1. VOF2 in P1: r2SCAN+U and HSE06 (remark: signs depend on the cell's orientation) piezo constant e21 -0.13 C m⁻², piezo constant e22 0.11 C m⁻², piezo constant e23 -0.01 C m⁻², piezo constant e24 -0.12 C m⁻², piezo constant e25 0.29 C m⁻², piezo constant e26 0.23 C m⁻²
2. neodymium aluminate perovskite in R-3c, temperature: 300 K: r2SCAN κ_lat (a axis) 6.7 W/m-K, lattice thermal conductivity along the b axis 6.7 W/m-K, phonon thermal conductivity parallel to c 9.9 W/m-K; vs experiment: thermal conductivity = 7.5 W/(m K) (295 K)